As measured, RbPb2Cl5 (P21/c) has a band gap of 4.83 eV (monoclinic). When RbPb2Cl5 (space group P2_1/c, #14) (cell and ions relaxed in r2SCAN+rVV10) is calculated with HLE17, the calculated direct band gap is 4.64 eV.
In experiments on Ta2NiS5 (Cmcm), the band gap is 0.3 eV (single crystal, 15 K, electronic Raman scattering). When Ta2NiS5 (space group Cmcm) is calculated with HSEsol, the calculated direct band gap is 0.43 eV.